Relaxed structures from a DFT study of interstitial Co in AlSb (F-43m)

They can include metastable forms and reference structures, such as a clean host or a free molecule. Learned potentials proposed many of the starting structures, and made any amorphous part.

A periodic cell (Al64CoSb64, charge -1), relaxed in r2SCAN+rVV10:
129
Lattice="-12.3163 0 12.3163 0 12.3163 12.3163 -12.3163 12.3163 0" pbc="T T T"
Al -9.246 9.26 0.026
Al -3.072 0.012 3.073
Al -6.163 3.087 3.088
Al -9.238 6.169 3.083
Al -12.323 9.245 3.096
Sb -4.62 4.631 4.622
Sb -7.699 7.713 4.623
Sb -10.783 10.799 4.628
Sb -13.857 13.869 4.622
Al -9.235 3.089 6.158
Al -3.085 3.088 6.166
Al -12.326 6.167 6.162
Al -6.159 6.172 6.163
Al -9.241 9.254 6.164
Al -12.324 12.33 6.177
Sb -7.699 4.631 7.702
Sb -10.782 7.711 7.699
Sb -4.62 7.714 7.703
Sb -13.87 10.784 7.702
Sb -7.7 10.794 7.702
Sb -16.943 13.851 7.694
Sb -10.782 13.875 7.706
Sb -13.854 16.943 7.704
Al -9.245 0.035 9.246
Al -12.322 3.106 9.23
Al -6.154 3.089 9.237
Al -9.24 6.174 9.242
Al -3.081 6.169 9.241
Al -12.326 9.247 9.241
Al -6.164 9.252 9.245
Al -9.245 12.329 9.244
Al -0.023 9.261 9.25
Al -15.421 12.307 9.255
Al -12.312 15.418 9.263
Sb -10.782 4.638 10.784
Sb -13.871 7.705 10.775
Sb -7.699 7.709 10.787
Sb -16.994 10.79 10.786
Sb -10.784 10.786 10.785
Sb -4.628 10.799 10.784
Sb -20.014 13.878 10.786
Sb -13.866 13.859 10.777
Sb -7.707 13.875 10.782
Sb -16.931 16.943 10.784
Sb -10.804 16.993 10.804
Sb -13.868 20.03 10.788
Al -12.311 0.013 12.315
Al -15.387 3.082 12.319
Al -9.228 3.106 12.325
Al -12.321 6.184 12.32
Al -9.242 9.247 12.327
Al -3.096 9.247 12.325
Al -15.42 9.257 12.301
Al -12.327 12.324 12.327
Al -6.178 12.331 12.324
Al -18.473 12.352 12.345
Al -15.393 15.398 12.332
Al -9.262 15.42 12.311
Al -18.476 18.482 12.33
Al -12.356 18.487 12.357
Sb -16.943 7.703 13.849
Sb -13.857 4.633 13.858
Sb -10.777 7.706 13.87
Sb -20.016 10.799 13.872
Sb -13.864 10.77 13.859
Sb -7.704 10.786 13.87
Sb -23.084 13.866 13.854
Sb -16.944 13.889 13.887
Sb -10.778 13.863 13.864
Sb -4.622 13.869 13.857
Sb -19.983 16.918 13.873
Sb -7.702 16.941 13.857
Sb -13.891 16.952 13.892
Sb -16.91 19.994 13.869
Sb -10.786 20.029 13.869
Sb -13.849 23.102 13.852
Al -12.318 3.083 15.389
Al -15.398 6.174 15.399
Al -18.472 9.249 15.398
Al -6.143 9.23 15.375
Al -12.306 9.259 15.417
Al -21.544 12.341 15.416
Al -15.39 12.334 15.39
Al -9.257 12.31 15.42
Al -12.331 15.4 15.396
Al -21.541 18.463 15.379
Al -18.366 15.499 15.492
Al -15.495 18.379 15.496
Sb -13.849 7.704 16.944
Sb -16.932 10.792 16.936
Sb -19.98 13.884 16.917
Sb -13.887 13.891 16.944
Sb -7.694 13.851 16.944
Sb -23.073 16.922 16.921
Sb -10.78 16.944 16.934
Sb -20.022 20.027 16.876
Sb -13.866 19.992 16.91
Sb -16.914 23.077 16.913
Sb -10.791 10.793 16.99
Sb -17.156 17.16 17.157
Al -15.491 15.499 18.367
Al -24.622 18.443 18.447
Al -18.441 24.614 18.441
Al -15.395 9.25 18.476
Al -18.475 12.337 18.479
Al -12.346 12.354 18.475
Al -21.542 15.384 18.465
Al -21.527 21.528 18.469
Al -15.374 21.545 18.457
Al -19.393 19.4 19.393
Sb -13.869 10.799 20.021
Sb -16.915 13.886 19.984
Sb -10.786 13.877 20.016
Sb -20.036 16.889 20.036
Sb -13.87 16.917 19.983
Sb -23.154 20.016 20.013
Sb -16.873 20.023 20.018
Sb -20.013 23.154 20.01
Co -20.75 20.755 20.751
Al -15.414 12.342 21.547
Al -18.466 15.385 21.543
Al -21.544 18.472 21.545
Al -15.379 18.46 21.54
Al -18.471 21.521 21.522
Sb -13.849 13.865 23.087
Sb -16.92 16.921 23.075
Sb -23.085 23.103 23.09
Sb -20.013 20.013 23.155
Al -18.446 18.441 24.624

A periodic cell (Al64CoSb64, charge -2, atomic moments summing to 0.8 μB), relaxed in r2SCAN+rVV10:
129
Lattice="-12.3163 0 12.3163 0 12.3163 12.3163 -12.3163 12.3163 0" pbc="T T T"
Al -9.257 9.268 0.048
Al -3.085 0.013 3.084
Al -6.174 3.091 3.083
Al -9.241 6.169 3.074
Al -12.329 9.241 3.094
Sb -4.622 4.632 4.619
Sb -7.702 7.713 4.619
Sb -10.784 10.799 4.623
Sb -13.86 13.871 4.624
Al -3.085 3.093 6.171
Al -6.161 6.173 6.162
Al -9.245 9.252 6.163
Al -12.327 12.328 6.177
Al -9.226 15.374 6.153
Sb -7.7 4.627 7.7
Sb -10.788 7.705 7.696
Sb -4.619 7.715 7.703
Sb -13.873 10.784 7.697
Sb -7.703 10.793 7.702
Sb -16.94 13.849 7.691
Sb -10.79 13.872 7.706
Sb -13.85 16.947 7.703
Al -12.33 3.104 9.228
Al -9.243 6.171 9.243
Al -3.078 6.17 9.244
Al -12.333 9.244 9.239
Al -6.163 9.253 9.246
Al -9.248 12.331 9.245
Al -18.471 15.398 9.239
Al -6.154 15.374 9.225
Al -9.254 0.055 9.254
Al -0.048 9.269 9.259
Al -15.432 12.293 9.261
Al -12.305 15.427 9.269
Sb -17.019 10.739 10.739
Sb -10.786 4.634 10.786
Sb -13.872 7.703 10.778
Sb -7.699 7.708 10.788
Sb -10.785 10.78 10.781
Sb -4.625 10.8 10.785
Sb -20.016 13.879 10.797
Sb -13.864 13.852 10.766
Sb -7.708 13.871 10.787
Sb -16.931 16.941 10.783
Sb -10.758 17.012 10.757
Sb -13.87 20.027 10.8
Al -12.319 0.018 12.319
Al -15.404 3.099 12.317
Al -9.228 3.104 12.33
Al -12.324 6.187 12.322
Al -9.242 9.247 12.332
Al -3.094 9.243 12.33
Al -15.428 9.266 12.291
Al -18.463 12.321 12.315
Al -12.328 12.323 12.325
Al -6.181 12.329 12.327
Al -15.39 15.388 12.326
Al -9.271 15.424 12.302
Al -18.474 18.481 12.333
Al -12.328 18.469 12.328
Sb -16.945 7.706 13.845
Sb -7.704 16.944 13.845
Sb -13.862 4.637 13.862
Sb -10.782 7.706 13.871
Sb -20.02 10.811 13.874
Sb -13.858 10.764 13.855
Sb -7.7 10.785 13.873
Sb -10.767 13.849 13.861
Sb -23.095 13.875 13.862
Sb -16.946 13.866 13.866
Sb -4.625 13.871 13.858
Sb -19.983 16.912 13.872
Sb -13.869 16.942 13.869
Sb -16.9 19.989 13.868
Sb -10.799 20.027 13.869
Sb -13.858 23.109 13.859
Al -12.317 3.1 15.404
Al -15.401 6.185 15.399
Al -9.219 6.151 15.37
Al -18.475 9.253 15.392
Al -12.296 9.267 15.427
Al -21.544 12.349 15.415
Al -15.386 12.329 15.385
Al -9.263 12.293 15.432
Al -12.327 15.385 15.387
Al -18.458 21.537 15.368
Al -18.357 15.481 15.474
Al -15.476 18.361 15.476
Sb -19.978 19.983 16.845
Sb -13.849 7.706 16.944
Sb -16.935 10.793 16.935
Sb -7.693 13.847 16.939
Sb -19.982 13.885 16.912
Sb -13.866 13.866 16.945
Sb -23.069 16.938 16.934
Sb -10.778 16.935 16.924
Sb -13.867 19.988 16.9
Sb -16.924 23.074 16.923
Sb -10.745 10.742 17.016
Sb -17.133 17.134 17.133
Al -15.475 15.48 18.356
Al -15.392 9.255 18.476
Al -18.477 12.34 18.478
Al -12.318 12.323 18.465
Al -9.238 15.396 18.473
Al -24.615 18.469 18.468
Al -12.328 18.475 18.468
Al -21.45 21.453 18.509
Al -15.368 21.536 18.455
Al -18.461 24.609 18.461
Al -19.401 19.397 19.398
Sb -13.875 10.812 20.023
Sb -16.913 13.886 19.982
Sb -10.798 13.879 20.017
Sb -19.998 16.853 19.997
Sb -13.87 16.911 19.979
Sb -23.192 20.043 20.041
Sb -16.845 19.979 19.972
Sb -20.038 23.193 20.035
Co -20.741 20.737 20.74
Al -18.511 21.446 21.442
Al -15.416 12.351 21.546
Al -21.475 18.507 21.475
Al -15.371 18.464 21.531
Sb -13.862 13.875 23.096
Sb -16.934 16.937 23.067
Sb -23.096 23.11 23.097
Sb -20.041 20.042 23.191
Al -18.468 18.467 24.613

A periodic cell (Al64CoSb64, atomic moments summing to 2.3 μB), relaxed in r2SCAN+rVV10 with forces of up to 0.11 eV/Å left:
129
Lattice="-12.3163 0 12.3163 0 12.3163 12.3163 -12.3163 12.3163 0" pbc="T T T"
Al -0.005 0.009 0.007
Al -6.155 6.151 0.009
Al -9.25 9.244 0.013
Al -3.078 0.012 3.076
Al -3.083 6.16 3.082
Al -12.315 9.245 3.079
Al -6.166 9.234 3.087
Sb -4.622 4.615 4.619
Sb -7.704 7.692 4.627
Sb -10.775 10.784 4.622
Sb -13.856 13.866 4.618
Al -6.15 0.002 6.147
Al -15.383 9.248 6.144
Al -6.162 6.151 6.162
Al -0.01 6.151 6.155
Al -9.241 9.239 6.162
Al -3.086 9.234 6.166
Al -12.314 12.328 6.156
Al -6.162 12.322 6.163
Al -15.398 15.395 6.164
Sb -7.7 4.604 7.699
Sb -10.777 7.689 7.696
Sb -4.626 7.693 7.704
Sb -13.85 10.783 7.692
Sb -7.703 10.783 7.7
Sb -16.932 13.846 7.701
Sb -10.774 13.866 7.695
Sb -13.858 16.932 7.706
Al -9.238 6.148 9.237
Al -15.386 6.154 9.24
Al -12.316 9.236 9.23
Al -6.164 9.239 9.238
Al -15.397 12.304 9.241
Al -9.236 12.328 9.236
Al -18.476 15.383 9.24
Al -12.317 15.392 9.243
Al -15.399 18.472 9.243
Al -9.249 0.001 9.25
Al -0.011 9.244 9.25
Sb -10.779 4.611 10.777
Sb -13.855 7.703 10.774
Sb -7.698 7.689 10.774
Sb -16.942 10.763 10.773
Sb -10.774 10.777 10.765
Sb -4.624 10.783 10.773
Sb -20.016 13.849 10.786
Sb -13.854 13.843 10.773
Sb -7.695 13.865 10.776
Sb -16.934 16.923 10.778
Sb -10.779 16.933 10.78
Sb -13.859 20.009 10.785
Al -15.392 3.086 12.321
Al -12.313 6.165 12.314
Al -15.401 9.233 12.317
Al -9.232 9.24 12.308
Al -3.08 9.245 12.313
Al -18.473 12.306 12.318
Al -12.317 12.304 12.316
Al -6.157 12.325 12.314
Al -21.553 15.395 12.32
Al -15.393 15.383 12.316
Al -9.244 15.391 12.318
Al -18.471 18.471 12.314
Al -12.319 18.467 12.32
Sb -7.693 10.78 13.848
Sb -16.928 20.012 13.849
Sb -13.856 4.63 13.855
Sb -16.942 7.699 13.861
Sb -10.772 7.708 13.851
Sb -20.017 10.778 13.864
Sb -13.856 10.763 13.856
Sb -16.933 13.844 13.856
Sb -10.775 13.842 13.854
Sb -23.095 13.863 13.861
Sb -4.619 13.865 13.855
Sb -20.007 16.932 13.856
Sb -13.856 16.924 13.857
Sb -7.707 16.933 13.856
Sb -10.784 20.009 13.861
Sb -13.86 23.099 13.858
Al -12.32 3.088 15.393
Al -9.241 6.156 15.384
Al -12.317 9.232 15.399
Al -6.144 9.247 15.382
Al -21.554 12.324 15.399
Al -15.395 12.303 15.397
Al -9.241 12.302 15.396
Al -18.468 15.389 15.391
Al -12.316 15.381 15.393
Al -6.165 15.395 15.396
Al -15.393 18.47 15.391
Al -9.242 18.472 15.4
Sb -13.862 7.699 16.94
Sb -16.943 10.774 16.944
Sb -10.773 10.762 16.941
Sb -13.856 13.844 16.935
Sb -7.703 13.847 16.93
Sb -20.013 13.864 16.938
Sb -23.096 16.945 16.929
Sb -16.934 16.933 16.927
Sb -10.779 16.923 16.934
Sb -20.007 20.017 16.916
Sb -13.852 20.011 16.927
Sb -16.928 23.099 16.927
Al -12.317 12.304 18.473
Al -21.558 15.407 18.468
Al -15.395 15.391 18.465
Al -9.24 15.383 18.476
Al -18.477 18.486 18.476
Al -12.317 18.47 18.47
Al -21.541 21.537 18.487
Sb -13.863 10.776 20.018
Sb -10.784 13.846 20.015
Sb -16.935 13.862 20.013
Sb -20.007 16.937 20.018
Sb -13.858 16.93 20.006
Sb -23.109 20.014 20.02
Sb -16.916 20.016 20.006
Co -20.009 20.053 20.02
Sb -20.016 23.109 20.014
Al -12.32 15.393 21.55
Al -18.488 21.538 21.54
Al -15.398 12.323 21.554
Al -18.462 15.4 21.562
Al -21.551 18.482 21.552
Sb -13.859 13.862 23.095
Sb -16.927 16.942 23.098
Sb -20.02 20.014 23.11
Sb -23.102 23.096 23.103

A periodic cell (Al27CoSb27, charge +1, atomic moments summing to 1.8 μB), relaxed in r2SCAN+rVV10 with forces of up to 0.13 eV/Å left:
55
Lattice="9.2372 0 -9.2372 0 9.2372 -9.2372 9.2372 9.2372 0" pbc="T T T"
Sb 10.775 10.782 -16.956
Sb 13.88 13.836 -16.98
Sb 16.94 16.939 -16.961
Al 9.229 6.174 -15.403
Al 12.333 15.321 -15.422
Sb 10.769 7.71 -13.875
Sb 7.702 10.798 -13.866
Sb 13.848 10.778 -13.879
Sb 10.761 13.861 -13.862
Sb 16.915 13.87 -13.876
Sb 13.936 16.919 -13.909
Al 9.158 3.115 -12.256
Al 6.154 6.116 -12.267
Al 12.298 6.175 -12.335
Al 9.232 9.239 -12.343
Al 12.31 12.31 -12.344
Sb 10.773 4.638 -10.779
Sb 7.686 7.721 -10.791
Sb 13.85 7.704 -10.806
Sb 4.615 10.783 -10.82
Sb 10.757 10.791 -10.809
Sb 16.905 10.753 -10.772
Sb 13.816 13.845 -10.774
Sb 7.679 13.862 -10.788
Sb 10.768 16.941 -10.803
Al 9.165 6.122 -9.255
Al 15.39 6.181 -9.262
Al 6.138 9.246 -9.255
Al 12.336 9.278 -9.299
Al 9.235 12.331 -9.262
Al 15.383 12.321 -9.252
Al 3.068 6.179 -9.248
Sb 10.802 7.687 -7.782
Sb 7.669 4.607 -7.688
Sb 4.609 7.711 -7.714
Sb 7.705 10.779 -7.731
Sb 13.841 10.792 -7.71
Sb 10.753 13.886 -7.725
Al 6.2 0.043 -6.211
Al 3.092 3.145 -6.204
Al 9.243 3.078 -6.178
Al 6.141 6.176 -6.175
Al 3.07 9.243 -6.177
Al 6.163 12.303 -6.17
Al 9.221 9.269 -6.14
Co 11.59 8.488 -5.422
Sb 4.612 4.646 -4.627
Sb 7.694 7.701 -4.635
Sb 10.747 10.905 -4.634
Al 6.152 3.097 -3.107
Al 9.218 6.159 -3.085
Al 6.145 9.238 -3.109
Al 12.271 9.266 -3.101
Al 3.069 3.071 -0.027
Al 9.243 9.239 -0.014

A periodic cell (Al27CoSb27, charge -1), relaxed in r2SCAN+rVV10:
55
Lattice="9.2372 0 -9.2372 0 9.2372 -9.2372 9.2372 9.2372 0" pbc="T T T"
Sb 10.8 10.765 -16.938
Sb 13.868 13.831 -16.946
Sb 16.954 16.9 -16.948
Al 9.292 12.324 -15.388
Al 12.373 15.349 -15.362
Al 15.415 18.427 -15.413
Sb 10.783 7.686 -13.862
Sb 13.877 10.743 -13.88
Sb 7.719 10.761 -13.887
Sb 16.96 13.826 -13.866
Sb 10.748 13.918 -13.82
Sb 13.847 16.978 -13.835
Co 13.254 14.515 -13.256
Al 12.391 12.364 -12.397
Al 15.365 15.336 -12.38
Al 9.25 9.236 -12.315
Al 6.175 12.288 -12.34
Al 12.309 18.47 -12.309
Sb 10.777 4.612 -10.771
Sb 7.678 7.656 -10.833
Sb 13.862 7.687 -10.779
Sb 4.63 10.767 -10.788
Sb 10.836 10.812 -10.841
Sb 16.945 10.759 -10.802
Sb 7.69 13.829 -10.773
Sb 13.831 13.906 -10.751
Sb 10.775 16.926 -10.78
Al 6.177 9.208 -9.267
Al 12.313 9.239 -9.251
Al 9.264 12.287 -9.266
Al 15.395 12.313 -9.295
Al 9.234 6.173 -9.236
Al 3.097 12.302 -9.25
Al 6.156 15.364 -9.243
Al 12.295 15.395 -9.219
Al 9.243 18.466 -9.239
Sb 7.713 4.586 -7.717
Sb 4.632 7.685 -7.711
Sb 10.828 7.66 -7.68
Sb 7.721 10.747 -7.721
Sb 13.89 10.758 -7.719
Sb 10.777 13.829 -7.698
Al 6.173 6.129 -6.182
Al 3.098 9.209 -6.165
Al 9.263 9.207 -6.173
Al 6.169 12.302 -6.165
Al 12.341 12.287 -6.179
Al 9.251 15.36 -6.156
Sb 4.625 4.605 -4.628
Sb 7.697 7.686 -4.638
Sb 10.792 10.765 -4.632
Al 3.084 6.141 -3.08
Al 9.201 6.165 -3.055
Al 6.161 9.211 -3.099
Al 9.261 12.299 -3.093

A periodic cell (Al27CoSb27, charge -1), relaxed in r2SCAN+rVV10 with forces of up to 0.15 eV/Å left:
55
Lattice="9.2372 0 -9.2372 0 9.2372 -9.2372 9.2372 9.2372 0" pbc="T T T"
Sb 13.932 13.75 -17.055
Sb 10.763 10.87 -16.826
Sb 16.788 16.929 -16.79
Al 12.424 15.308 -15.534
Al 9.275 12.465 -15.263
Sb 10.789 7.681 -13.877
Sb 13.935 10.656 -13.942
Sb 17.05 13.749 -13.939
Sb 7.71 10.811 -13.83
Sb 11.002 13.948 -13.776
Sb 13.815 16.769 -13.807
Al 12.413 12.183 -12.405
Al 15.54 15.307 -12.418
Al 9.255 9.229 -12.331
Al 6.167 12.327 -12.278
Al 9.482 15.519 -12.162
Al 12.198 18.229 -12.214
Co 11.891 15.77 -11.91
Sb 13.793 13.94 -10.984
Sb 4.592 10.678 -10.863
Sb 10.792 4.585 -10.794
Sb 7.719 7.664 -10.814
Sb 13.876 7.682 -10.79
Sb 10.814 10.771 -10.809
Sb 16.815 10.882 -10.764
Sb 7.789 13.894 -10.822
Sb 10.494 17.307 -10.47
Al 12.163 15.501 -9.485
Al 9.259 6.142 -9.252
Al 6.141 9.191 -9.28
Al 3.083 12.222 -9.299
Al 9.261 12.31 -9.264
Al 6.212 15.376 -9.28
Al 6.037 3.23 -9.248
Al 12.337 9.23 -9.248
Al 8.932 0.249 -8.943
Sb 4.577 7.617 -7.802
Sb 7.75 10.697 -7.759
Sb 10.819 13.889 -7.789
Sb 7.703 4.646 -7.685
Sb 10.819 7.666 -7.712
Sb 13.837 10.807 -7.696
Al 6.163 6.203 -6.16
Al 3.089 9.17 -6.233
Al 6.217 12.24 -6.223
Al 12.279 12.328 -6.163
Al 9.278 15.378 -6.214
Al 9.271 9.195 -6.148
Al 6.032 0.036 -6.018
Sb 4.637 4.611 -4.635
Sb 7.795 7.628 -4.574
Sb 10.85 10.683 -4.597
Al 3.095 6.136 -3.095
Al 6.225 9.179 -3.09
Al 9.293 12.228 -3.084

A periodic cell (Al27CoSb27, charge -2, atomic moments summing to 1 μB), relaxed in r2SCAN+rVV10 with forces of up to 0.29 eV/Å left:
55
Lattice="9.2372 0 -9.2372 0 9.2372 -9.2372 9.2372 9.2372 0" pbc="T T T"
Al 9.242 9.207 -18.338
Sb 10.943 10.835 -17.114
Sb 16.822 16.728 -17.101
Sb 13.74 13.855 -16.661
Al 9.352 12.2 -15.523
Al 15.421 18.35 -15.502
Al 9.217 6.194 -15.395
Al 12.161 9.201 -15.413
Al 15.345 12.28 -15.31
Sb 7.833 10.613 -14.013
Sb 13.796 10.693 -13.855
Sb 10.911 7.494 -13.757
Sb 10.721 13.819 -13.848
Sb 16.904 13.865 -13.842
Sb 13.833 17.01 -13.813
Al 6.376 12.219 -12.531
Al 9.315 9.116 -12.356
Al 15.361 9.218 -12.298
Al 12.301 12.288 -12.322
Al 18.381 12.289 -12.278
Al 15.363 15.414 -12.304
Sb 7.806 13.859 -10.854
Sb 13.851 7.681 -10.788
Sb 7.632 7.765 -10.766
Sb 10.761 10.737 -10.779
Sb 4.687 10.949 -10.842
Sb 13.841 13.838 -10.781
Sb 10.797 17.004 -10.768
Sb 10.498 4.63 -10.673
Sb 16.919 10.696 -10.738
Al 12.315 9.199 -9.254
Al 6.101 9.344 -9.26
Al 9.238 12.318 -9.252
Al 3.084 6.179 -9.25
Al 9.087 6.222 -9.163
Al 15.387 12.291 -9.242
Sb 7.676 4.577 -7.659
Sb 10.739 7.717 -7.675
Sb 4.599 7.762 -7.716
Sb 13.843 10.74 -7.702
Sb 7.671 10.832 -7.686
Sb 10.778 13.866 -7.706
Al 3.089 3.08 -6.166
Al 6.163 6.199 -6.216
Al 9.219 9.286 -6.142
Al 12.23 6.22 -6.026
Sb 4.687 4.623 -4.73
Sb 7.692 7.71 -4.622
Sb 10.759 10.837 -4.596
Al 9.29 6.207 -3.089
Al 3.105 0.117 -3.029
Al 3.162 5.828 -2.85
Co 5.203 4.66 -2.139
Al 3.641 3.915 -0.572
Al 5.904 5.823 -0.101

A periodic cell (Al27CoSb27, charge +2, net moment 3 μB), relaxed in HSE06 with forces of up to 0.16 eV/Å left:
55
Lattice="9.2372 0 -9.2372 0 9.2372 -9.2372 9.2372 9.2372 0" pbc="T T T"
Sb 13.835 13.852 -16.955
Sb 10.793 10.787 -16.909
Sb 16.914 16.917 -16.938
Al 9.224 6.177 -15.386
Al 12.299 9.217 -15.382
Al 15.348 12.312 -15.41
Sb 13.841 10.762 -13.864
Sb 16.905 13.832 -13.878
Sb 10.754 13.853 -13.858
Sb 13.812 16.925 -13.942
Sb 10.763 7.688 -13.848
Sb 7.701 10.786 -13.816
Al 12.257 12.263 -12.355
Al 9.216 3.094 -12.304
Al 6.198 6.16 -12.306
Al 12.297 6.151 -12.315
Al 9.23 9.216 -12.312
Al 15.359 9.227 -12.311
Co 13.002 16.097 -11.61
Sb 10.761 4.617 -10.781
Sb 7.685 7.702 -10.754
Sb 13.828 7.693 -10.784
Sb 4.606 10.771 -10.766
Sb 10.748 10.761 -10.77
Sb 16.915 10.767 -10.793
Sb 13.843 13.735 -10.77
Sb 7.656 13.852 -10.774
Sb 10.67 16.923 -10.8
Al 15.36 6.165 -9.251
Al 12.302 9.227 -9.252
Al 9.204 12.313 -9.262
Al 9.203 0.075 -9.17
Al 6.219 3.049 -9.155
Al 12.291 3.083 -9.248
Al 9.231 6.148 -9.245
Al 3.069 6.159 -9.176
Al 6.15 9.247 -9.223
Sb 7.705 4.642 -7.669
Sb 4.619 7.702 -7.688
Sb 10.744 7.711 -7.718
Sb 7.681 10.793 -7.694
Sb 13.82 10.767 -7.696
Sb 10.734 13.833 -7.704
Al 6.206 0.074 -6.172
Al 3.071 3.094 -6.158
Al 9.217 3.066 -6.155
Al 12.247 6.123 -6.223
Al 9.198 9.226 -6.176
Al 6.13 6.147 -6.143
Sb 10.717 10.794 -4.659
Sb 4.594 4.616 -4.612
Sb 7.657 7.71 -4.63
Al 3.034 0.102 -3.1
Al 6.126 3.083 -3.08
Al 9.152 6.121 -3.128

A periodic cell (Al27CoSb27, charge +1, net moment 2 μB), relaxed in HSE06 with forces of up to 0.13 eV/Å left:
55
Lattice="9.2372 0 -9.2372 0 9.2372 -9.2372 9.2372 9.2372 0" pbc="T T T"
Sb 10.765 10.781 -16.928
Sb 13.848 13.862 -16.918
Sb 16.924 16.955 -16.932
Al 12.291 9.234 -15.4
Al 18.455 15.417 -15.404
Sb 16.907 13.863 -13.853
Sb 10.765 7.698 -13.848
Sb 7.69 10.793 -13.841
Sb 13.844 10.786 -13.846
Sb 10.783 13.863 -13.84
Co 13.873 13.962 -13.809
Sb 13.845 16.959 -13.844
Al 9.218 3.073 -12.293
Al 6.17 6.201 -12.278
Al 12.307 6.159 -12.313
Al 9.228 9.24 -12.323
Al 15.398 9.234 -12.294
Al 12.282 12.288 -12.277
Sb 10.766 4.627 -10.773
Sb 13.843 7.697 -10.772
Sb 4.614 10.794 -10.769
Sb 10.752 10.76 -10.75
Sb 16.923 10.779 -10.764
Sb 7.69 13.865 -10.769
Sb 13.84 13.865 -10.772
Sb 10.762 16.957 -10.762
Sb 7.707 7.723 -10.744
Al 9.226 0.012 -9.227
Al 6.163 3.073 -9.225
Al 12.29 3.072 -9.231
Al 9.229 6.145 -9.226
Al 3.048 6.18 -9.227
Al 15.4 6.176 -9.229
Al 6.128 9.242 -9.226
Al 12.325 9.238 -9.227
Al 9.227 12.33 -9.229
Sb 7.686 4.629 -7.682
Sb 4.609 7.698 -7.685
Sb 10.751 7.718 -7.704
Sb 7.703 10.761 -7.705
Sb 13.839 10.793 -7.687
Sb 10.761 13.865 -7.687
Al 6.164 0.021 -6.164
Al 9.231 3.073 -6.161
Al 12.29 6.194 -6.168
Al 6.17 12.286 -6.178
Al 3.066 3.095 -6.148
Al 6.145 6.159 -6.143
Al 9.227 9.239 -6.132
Sb 4.607 4.626 -4.609
Sb 7.687 7.698 -4.609
Sb 10.761 10.796 -4.614
Al 3.049 0.023 -3.053
Al 6.148 3.095 -3.072
Al 9.233 6.178 -3.053

A periodic cell (Al27CoSb27, net moment 3 μB), relaxed in HSE06:
55
Lattice="9.2372 0 -9.2372 0 9.2372 -9.2372 9.2372 9.2372 0" pbc="T T T"
Sb 10.768 10.788 -16.924
Sb 13.857 13.867 -16.937
Sb 16.929 16.946 -16.93
Al 9.237 6.174 -15.394
Al 12.303 9.244 -15.388
Al 15.387 12.316 -15.391
Al 12.312 15.389 -15.379
Sb 16.936 13.865 -13.858
Sb 10.765 7.714 -13.842
Sb 7.688 10.786 -13.845
Sb 13.847 10.788 -13.845
Sb 10.756 13.865 -13.833
Co 13.85 13.908 -13.838
Sb 13.842 16.964 -13.848
Al 9.23 3.084 -12.303
Al 12.309 6.169 -12.309
Al 9.221 9.243 -12.301
Al 15.389 9.243 -12.303
Al 12.302 12.314 -12.302
Al 15.372 15.387 -12.314
Sb 10.766 4.635 -10.766
Sb 7.68 7.697 -10.777
Sb 13.841 7.715 -10.765
Sb 4.609 10.783 -10.763
Sb 10.752 10.776 -10.754
Sb 16.923 10.79 -10.768
Sb 7.689 13.864 -10.766
Sb 13.831 13.863 -10.751
Sb 10.761 16.946 -10.76
Al 9.226 0.014 -9.227
Al 6.151 3.082 -9.223
Al 12.302 3.084 -9.23
Al 3.06 6.175 -9.215
Al 9.225 6.168 -9.226
Al 15.394 6.175 -9.24
Al 6.156 9.242 -9.232
Al 12.299 9.245 -9.221
Al 9.228 12.316 -9.226
Sb 7.687 4.632 -7.686
Sb 4.612 7.715 -7.688
Sb 10.77 7.703 -7.682
Sb 7.702 10.776 -7.699
Sb 13.844 10.785 -7.688
Sb 10.766 13.865 -7.687
Al 6.156 0.012 -6.157
Al 9.225 3.082 -6.151
Al 9.233 9.244 -6.153
Al 3.069 3.086 -6.146
Al 6.146 6.17 -6.145
Sb 4.609 4.628 -4.609
Sb 7.689 7.713 -4.611
Sb 10.766 10.784 -4.607
Al 3.059 0.011 -3.058
Al 6.146 3.086 -3.068
Al 9.217 6.174 -3.06

A periodic cell (Al27CoSb27, charge -1), relaxed in HSE06:
55
Lattice="9.2372 0 -9.2372 0 9.2372 -9.2372 9.2372 9.2372 0" pbc="T T T"
Sb 10.816 10.743 -16.966
Sb 13.873 13.846 -17.011
Sb 16.978 16.883 -16.975
Al 15.454 18.435 -15.451
Al 9.254 12.26 -15.443
Al 12.36 15.354 -15.433
Al 14.479 13.225 -14.486
Sb 10.792 7.676 -13.874
Sb 7.722 10.741 -13.87
Sb 10.743 13.84 -13.889
Sb 17.015 13.815 -13.901
Sb 13.887 16.962 -13.88
Sb 13.813 10.727 -13.81
Co 13.13 14.585 -13.127
Al 15.442 15.329 -12.379
Al 9.256 9.204 -12.301
Al 6.182 12.293 -12.324
Al 12.314 12.299 -12.307
Sb 10.786 4.6 -10.791
Sb 7.668 7.684 -10.793
Sb 13.872 7.678 -10.795
Sb 4.677 10.738 -10.765
Sb 16.971 10.74 -10.817
Sb 10.757 10.787 -10.757
Sb 7.747 13.815 -10.784
Sb 10.818 16.91 -10.809
Sb 13.898 13.838 -10.741
Al 9.256 6.176 -9.261
Al 12.303 9.209 -9.256
Al 3.11 12.291 -9.273
Al 15.449 12.256 -9.253
Al 6.186 15.359 -9.284
Al 9.271 18.442 -9.267
Al 3.114 6.156 -9.224
Al 6.315 9.312 -9.16
Al 9.162 12.198 -9.157
Sb 7.725 4.604 -7.723
Sb 4.68 7.716 -7.728
Sb 10.782 7.694 -7.676
Sb 13.875 10.74 -7.721
Sb 10.794 13.813 -7.747
Sb 7.511 10.989 -7.502
Al 9.163 9.313 -6.303
Al 6.179 6.145 -6.174
Al 3.111 9.204 -6.171
Al 12.33 12.29 -6.179
Al 9.288 15.353 -6.19
Sb 7.733 7.713 -4.672
Sb 10.778 10.732 -4.671
Sb 4.644 4.59 -4.641
Al 3.106 0.019 -3.094
Al 3.098 6.128 -3.099
Al 9.229 6.156 -3.102
Al 6.174 9.204 -3.11
Al 9.276 12.285 -3.115
